First-principles data

At the PET-OMAD-S (machine-learned potential) level, Pd2PtTiSi4 (space group No. 6) shows an isotropic shear modulus μ (Hill approximation) of 55.47 GPa and a Hill-averaged Young's modulus of 148.9 GPa.

At the SevenNet-0 (machine-learned potential) level, vacancy-ordered double perovskite TiRb2Cl6 (space group No. 225) shows an isotropic shear modulus μ (Hill approximation) of 3.43 GPa, a Hill-averaged Young's modulus of 9.24 GPa, an elastic tensor component C11 of 13.05 GPa, an elastic tensor component C12 of 8.49 GPa, an elastic tensor component C44 of 4.51 GPa and a ν_H of 0.346.

At the PBEsol level, TiSi5C6 (space group No. 156) shows an isotropic shear modulus μ (Hill approximation) of 85.52 GPa, a Hill-averaged Young's modulus of 226.0 GPa, an elastic tensor component C11 of 442.4 GPa, an elastic tensor component C12 of 112.8 GPa and an elastic tensor component C13 of 76.02 GPa.

According to RPBE+D3, zinc-blende GaSb (space group F-43m) has an isotropic shear modulus μ (Hill approximation) of 29.52 GPa, a Hill-averaged Young's modulus of 73.62 GPa, an elastic tensor component C11 of 75.53 GPa, an elastic tensor component C12 of 34.94 GPa, an elastic tensor component C44 of 37.96 GPa and a ν_H of 0.247. Measurements on it find a shear modulus of 34.2 GPa (isotropic average of measured elastic constants), a Young's modulus of 76 GPa (sphalerite), a C11 of 88 GPa, a C12 of 40.33 GPa (cubic, single crystal, 298 K), a C44 of 43.3 GPa (single crystal, 298 K, adiabatic) and a Poisson's ratio of 0.31 (zincblende).

At the PET-OMat-S (machine-learned potential) level, Ru2Ti2CN (space group No. 119) shows an isotropic shear modulus μ (Hill approximation) of 81.92 GPa, a Hill-averaged Young's modulus of 216.2 GPa, an elastic tensor component C11 of 384.1 GPa, an elastic tensor component C12 of 131.6 GPa, an elastic tensor component C13 of 127.4 GPa and an elastic tensor component C33 of 280.2 GPa.

According to MACE-MPA-0 (machine-learned potential), In2GaSb2Bi (space group No. 44) has an isotropic shear modulus μ (Hill approximation) of 16.55 GPa, a Hill-averaged Young's modulus of 43.70 GPa, a ν_H of 0.320, a polycrystalline longitudinal sound velocity of 3.240 km s⁻¹, a transverse acoustic velocity v_T in polycrystalline form of 1.666 km s⁻¹ and a Debye temperature derived from elastic moduli of 170.0 K.

According to PET-OMAD-S (machine-learned potential), Ta2NbHf2C5 (space group No. 44) has an isotropic shear modulus μ (Hill approximation) of 163.7 GPa, a Hill-averaged Young's modulus of 408.2 GPa, a ν_H of 0.247, a polycrystalline longitudinal sound velocity of 6.199 km s⁻¹, a transverse acoustic velocity v_T in polycrystalline form of 3.592 km s⁻¹ and a Debye temperature derived from elastic moduli of 527.2 K.

According to PBEsol, InAlAsP (space group Pmn21) (on the lattice of InGaAsP) has an isotropic shear modulus μ (Hill approximation) of 35.71 GPa and a Hill-averaged Young's modulus of 91.69 GPa.

According to PET-OMAD-S (machine-learned potential), Nb2TaP3 (space group No. 139) has an isotropic shear modulus μ (Hill approximation) of 49.24 GPa, a Hill-averaged Young's modulus of 134.9 GPa, an elastic tensor component C11 of 259.7 GPa, an elastic tensor component C12 of 198.3 GPa, an elastic tensor component C13 of 84.94 GPa and an elastic tensor component C33 of 305.3 GPa.

According to PBEsol, Ti2HfSr3O9 (space group No. 164) has an isotropic shear modulus μ (Hill approximation) of 109.5 GPa, a Hill-averaged Young's modulus of 273.0 GPa, an elastic tensor component C11 of 322.2 GPa, an elastic tensor component C12 of 106.8 GPa and an elastic tensor component C13 of 113.8 GPa.

At the SevenNet-l3i5 (machine-learned potential) level, AlIn3Sc2N6 (space group No. 10) shows an isotropic shear modulus μ (Hill approximation) of 90.34 GPa, a Hill-averaged Young's modulus of 232.4 GPa, a ν_H of 0.286, a polycrystalline longitudinal sound velocity of 6.870 km s⁻¹, a transverse acoustic velocity v_T in polycrystalline form of 3.761 km s⁻¹ and a Debye temperature derived from elastic moduli of 548.2 K.

At the PBEsol level, Al2GaAs3 (space group No. 44) shows an isotropic shear modulus μ (Hill approximation) of 40.46 GPa and a Hill-averaged Young's modulus of 102.1 GPa.

According to PET-OMAD-S (machine-learned potential), AuLi3 (space group Pm-3m) has an isotropic shear modulus μ (Hill approximation) of 13.58 GPa, a Hill-averaged Young's modulus of 35.58 GPa, an elastic tensor component C11 of 41.56 GPa, an elastic tensor component C12 of 26.04 GPa and an elastic tensor component C44 of 19.74 GPa.

According to MACE-MPA-0 (machine-learned potential), Sc2TeO6 (space group No. 148) has an isotropic shear modulus μ (Hill approximation) of 38.03 GPa, a Hill-averaged Young's modulus of 88.44 GPa, an elastic tensor component C11 of 99.50 GPa, an elastic tensor component C12 of 36.43 GPa, an elastic tensor component C13 of -10.37 GPa and an elastic tensor component C33 of 163.7 GPa.

According to PET-OMAD-S (machine-learned potential), ZnHgS2 (space group No. 186) has an isotropic shear modulus μ (Hill approximation) of 22.92 GPa, a Hill-averaged Young's modulus of 61.55 GPa, an elastic tensor component C11 of 90.98 GPa, an elastic tensor component C12 of 50.21 GPa, an elastic tensor component C13 of 46.12 GPa and an elastic tensor component C33 of 125.5 GPa.

According to MACE-MPA-0 (machine-learned potential), CrHfN2 (space group No. 123) has an isotropic shear modulus μ (Hill approximation) of 97.17 GPa, a Hill-averaged Young's modulus of 254.6 GPa, an elastic tensor component C11 of 386.3 GPa, an elastic tensor component C12 of 176.6 GPa, an elastic tensor component C13 of 112.3 GPa and an elastic tensor component C33 of 436.2 GPa.